Crystal, Space group, Case, Method, Result, expt.
MnNi3, P63/mmc, "(0001) surface, 4.0 Å film", HISS, calculated band gap E_g 0.0 eV, "bulk MnNi3 (ordered fcc, Pm-3m): band gap 0 eV (metallic, no gap)"
Sr3In4Ga2 intermetallic, C2/m, -, DFT-PBEsol, Debye temperature (elastic) 229.7 K, -
Nb5Cu4Si4 (niobium copper silicide), I4/m, "Ag-on-Cu substitution (AgCu), 1 of 12 replaced", DFT-r2SCAN, substitution energy 1.1 eV, -
Ti6GaSn2 intermetallic, P31m, -, rev-vdW-DF2, density of states within about 0.4 eV of the Fermi energy 0.984 states/eV per atom, -
TiMoCo6 intermetallic, P4/mmm, -, DFT-PBEsol, density of states within about 0.4 eV of the Fermi energy 1.061 states/eV per atom, -
filled β-Mn-type Mo3Pd2N, -, "(001) slab, film 5.1 angstroms in thickness", DFT-r2SCAN, γ_surf 2.8 J/m2, -
YScHf2P4 (yttrium scandium hafnium phosphide), P2/m, "neutral antisite Hf on the Sc sublattice (HfSc), vs. pure elements, 32 atoms/cell", MACE-MPA-0 (machine-learned potential), ΔE_f 0.7 eV, -
In2AsSb, Pmc21, "neutral interstitial O atom (O_i), 32-atom host supercell", B1WC, calculated widest band gap in the vicinity of the Fermi level 0.658 eV; calculated energy separation between the highest filled and lowest empty states 0.658 eV, "InAs0.50Sb0.50 (alloy, zinc blende, F-43m): band gap 0.11 eV (film, 5 K, magneto-infrared transmission)"